Calculations on TlBiSI$_{2}$ (P2$_{1}$/m) with rev-vdW-DF2 yield an average volume per atom of 36 Å³ per atom.
Calculations on SrLaAsTe (P4/nmm) with r²SCAN+rVV10 yield an average volume per atom of 33 Å³ per atom.
Calculations on TaCuAlH (P4/nmm) with r2SCAN meta-GGA yield an average volume per atom of 11 Å³ per atom.
With r2SCAN meta-GGA, we obtain for Hf$_{2}$Hg (I4/mmm) an average volume per atom of 22 Å³ per atom.
Measurements on Bi2S3 (Pnma) find a volume of 25.35 Å³/atom (diffraction). Calculations on bismuth sulfide (Pnma) with HSE06+D3 yield an average volume per atom of 24 Å³ per atom.
With r²SCAN+U, we obtain for K$_{5}$Ni$_{2}$F$_{12}$ (R$\bar{3}$m) an average volume per atom of 16 Å³ per atom.
With r2SCAN meta-GGA, we obtain for MgMn$_{2}$(BO$_{3}$)$_{2}$ (P2$_{1}$2$_{1}$2) an average volume per atom of 10 Å³ per atom.
Calculations on K$_{5}$Mo$_{11}$O$_{31}$ (P1) with r²SCAN+U yield an average volume per atom of 13 Å³ per atom.
With r²SCAN+rVV10, we obtain for Eu3BiO6 (R3) an average volume per atom of 16 Å³ per atom.
Calculations on W5Si2B (I4/mcm) with r2SCAN meta-GGA yield an average volume per atom of 14 Å³ per atom.
Calculations on La$_{2}$C$_{2}$Sb (C2/m) with r2SCAN meta-GGA yield an average volume per atom of 24 Å³ per atom.
Calculations on GdMg$_{2}$Rh$_{5}$B$_{2}$ (Cmmm) with r2SCAN meta-GGA yield an average volume per atom of 14 Å³ per atom.
Calculations on YZnAsO (P4/nmm) with r²SCAN+rVV10 yield an average volume per atom of 17 Å³ per atom.
In experiments on FeSnF6 (R-3), the volume is 14.09 Å³/atom (diffraction). Calculations on FeSnF6 (P-1) with r²SCAN+U yield an average volume per atom of 14 Å³ per atom.
Calculations on Rb$_{3}$Bi$_{3}$O$_{8}$ (P$\bar{3}$m1) with r2SCAN meta-GGA yield an average volume per atom of 20 Å³ per atom.
In experiments on KAg2PS4 (I-42m), the volume is 22.56 Å³/atom (diffraction). Calculations on KAg2PS4 (I-42m) with DFT (PBE) yield an average volume per atom of 23 Å³ per atom.